Calculated properties

## MoSeTe [P3̄m1, #164], 2D form, layer count 4
DFT (PBEsol) results
ionization potential: 4.95 eV

## ZnCdSSe(112̄0) surface [P3m1, #156], 6.0-Å-thick slab
DFT (PBEsol) results
E_vac − E_CBM: 3.88 eV

## InScO₃ [R3̄, #148]
MACE-MPA-0+D3(BJ) (machine-learned potential) results
incompressibility: 168 GPa

## GaInSeTe [R3m, #160], 2D form, layer number N = 1
PBE+D3(BJ) results
calculated smallest direct gap: 0.478 eV

## Zn₂SSe(112̄0) surface [P3m1, #156], 3.8-Å-thick slab
HSE06@PBE results
E_vac − E_CBM: 2.77 eV

## Ta₂O₅(010) surface [Cmmm, #65], 12.9-Å-thick slab
PBE0@PBE results
calculated electronic band gap: 3.48 eV
experiment: bulk Ta2O5 (phase not stated): band gap 3.9 eV

## hcp Ag [P6₃/mmc, #194], point defect Zn_Ag, 1/36 substitution
PET-OMAD-S (machine-learned potential) results
energy of substitution: -0.17 eV

## MoW₃SeS₅Te₂ [Pm, #6]
DFT (PBE) results
electron band mass: 0.68 m0

## TiBr4 [C2/c]
r²SCAN+D3(BJ) results
D_calc: 4.172 g/cc
nearest-neighbor distance averaged over all atoms: 2.414 Å
unit cell dimension a: 12.28 Å
unit-cell parameter b: 7.539 Å
c lattice constant: 6.320 Å
lattice parameter β (conventional cell): 90.54 °
experiment: TiBr4 (β, Pa-3): density 3.37 g/cm³ (298 K)

## SbSI [Pnma, #62]
HSE06@PBE results
calculated electronic band gap: 2.24 eV
experiment: band gap 1.9 eV (powder, room-temperature diffuse reflectance)

## PtTiSiGe(100) surface [Pmn2₁, #31], 5.4-Å-thick slab
PET-OMAD-S (machine-learned potential) results
surface energy γ: 1.62 J/m2

## Sn₃Pb₅Se₈ [P2/m, #10], point defect V_Se (q = 0) (site 3 of 5), supercell size: 32 atoms
DFT (PBE) results
maximum local spin moment: 0.000 Bohr magnetons

## LaNi2Ge2 [I4/mmm]
r2SCAN meta-GGA results
remark: doubtful: it includes the strain energy of another functional's geometry
formation enthalpy: -0.71 eV/atom

## Sn₂MoS₆ [R3̄, #148], 2D form, layer number N = 1
rev-vdW-DF2 results
unit cell dimension a: 6.362 Å

## TeSe₃O₁₂ [P1̄, #2]
MACE-MPA-0+D3(BJ) (machine-learned potential) results
polycrystalline shear wave velocity: 3.737 km s⁻¹
Debye temperature from elastic constants: 555.3 K

## PaC₂(001) surface [I4/mmm, #139], 15.2-Å-thick slab
r2SCAN meta-GGA results
surface energy γ: 1.71 J/m2

## Ge5Si7 [Cm], neutral Ge vacancy (site 5 of 5), 36-atom cell
DFT (PBE) results
calculated HOMO-LUMO gap: 0.000 eV

## Li₄NCl(112̄0) surface [R3̄m, #166], 7.2-Å-thick slab
DFT-LDA results
ionization potential: 3.73 eV

## FeCo2 [P-3m1], (0001) surface, 6.2 Å film
PW91 results
remark: doubtful: it includes the strain energy of another functional's geometry
surface energy γ: 2.14 J/m2

## WSSe [R3m, #160], 2D form, layer number N = 1
DFT (PBEsol) results
remark: doubtful
ionization potential: 5.86 eV

## Al₂PBi [R3m, #160]
DFT (PBE) results
unit cell dimension a: 4.199 Å
c lattice constant: 20.78 Å
D_calc: 4.615 g/cc
nearest-neighbor distance averaged over all atoms: 2.490 Å
avg. distance from P to its 4 NNs: 2.481 Å

## LiOH [P4/nmm, #129], 2D form, layer number N = 1
PBEsol+D3(BJ) results
ionization potential: 5.06 eV

## TaNb2CN2 [P3m1], Cl substituting for C, 1 in 4
revPBE results
remark: doubtful
density of states within about 0.4 eV of the Fermi energy: 0.199 states/eV per atom

## Al₂Ga₃InN₆ [P3m1, #156]
DFT-LDA results
modulus of rigidity (Hill average): 99.75 GPa
polycrystalline Young's modulus (Hill): 254.1 GPa
single-crystal elastic constant C11: 328.9 GPa
single-crystal elastic constant C12: 123.4 GPa